Simulation summary

## triclinic BiMoO3 in P-1
r²SCAN+rVV10 results
formation energy: -1.62 eV per atom

## rhombohedral Ti15Mn8Co8Ga in R3m
r2SCAN results
formation energy: -0.26 eV per atom

## orthorhombic CuSnO3 in Ibca
r²SCANh results
formation energy: -1.38 eV per atom

## rocksalt ThN
LDA results
formation energy: -1.85 eV per atom
expt.: formation enthalpy = -378.7 kJ/mol (cubic, 298 K)

## rhombohedral graphite (C) in R-3m, spin polarisation off
r²SCAN+rVV10 results
formation energy: 0.00 eV per atom
expt.: C (diamond, Fd-3m): formation enthalpy = 1.9 kJ/mol (from graphite)

## Na4CdOF4 in P4/nmm
r2SCAN results
formation energy: -2.62 eV per atom

## 1T-VSe2 in P-3m1
r²SCAN+rVV10 results
formation energy: -0.84 eV per atom

## tetragonal LiBC in I41md
r2SCAN results
formation energy: -0.05 eV per atom

## monoclinic Ba2GeO3 in P21/m
r2SCAN results
formation energy: -2.37 eV per atom

## monoclinic GdV in C2/c
r2SCAN results
formation energy: 0.05 eV per atom

## monoclinic Cs3ZnInSn3 in P21/m
r2SCAN results
formation energy: -0.33 eV per atom

## tetragonal Ti2VMn2C2 in I4/mmm
r2SCAN results
formation energy: -0.63 eV per atom

## VCu in Cmmm
r2SCAN results
formation energy: 0.01 eV per atom

## orthorhombic ScSi in Immm
r2SCAN results
formation energy: -0.78 eV per atom

## In5BiSe in P21/m
r²SCAN+rVV10 results
formation energy: -0.15 eV per atom

## orthorhombic Nb4Ge3 in Pnma
r2SCAN results
formation energy: -0.46 eV per atom

## tetragonal V5Mn2Zn3 in P4/mmm
r2SCAN results
formation energy: -0.04 eV per atom

## TaNb3Be4B4 in Pmm2
r2SCAN results
formation energy: -0.72 eV per atom

## monoclinic CoV2O5 in C2/c
r²SCAN+U results
formation energy: -2.15 eV per atom

## hexagonal CrS in P63/mmc
r2SCAN results
formation energy: -0.87 eV per atom
expt.: CrS (monoclinic, C2/c): formation enthalpy = -155.6 kJ/mol (298 K)

## monoclinic Ag3Sn6As in P21/m
r2SCAN results
formation energy: 0.06 eV per atom

## tetragonal Co12Pd4N3 in I4/mmm
r2SCAN results
formation energy: 0.01 eV per atom

## FePtSi2 in P21/m
r2SCAN results
formation energy: -0.49 eV per atom

## triclinic Mo9Ge in P-1
r2SCAN results
formation energy: 0.01 eV per atom

## tetragonal LiCo4Mn5Al5P5N20 in I-4
r2SCAN results
formation energy: -0.82 eV per atom

## BaZnPtTe3 in Pmn21
r2SCAN results
formation energy: -0.93 eV per atom

## Sc7N in R-3m
r2SCAN results
formation energy: -0.54 eV per atom

## ZrSnSiO6 in C2/m
r²SCAN+rVV10 results
formation energy: -2.93 eV per atom

## SrTi3O4 in C2/m
r²SCAN+U results
formation energy: -2.72 eV per atom

## tetragonal Cr4TcMn5H10 in P4/mmm
r2SCAN results
formation energy: -0.01 eV per atom

## Cr2O3 in P321
r²SCAN+U results
formation energy: -2.34 eV per atom
expt.: Cr2O3 (trigonal, R-3c): formation enthalpy = -1140 kJ/mol (298 K)

## columbite MgNb2O6
r2SCAN results
formation energy: -2.99 eV per atom
expt.: formation enthalpy = -2576 kJ/mol (powder, DSC heat of reaction of MgO with Nb2O5)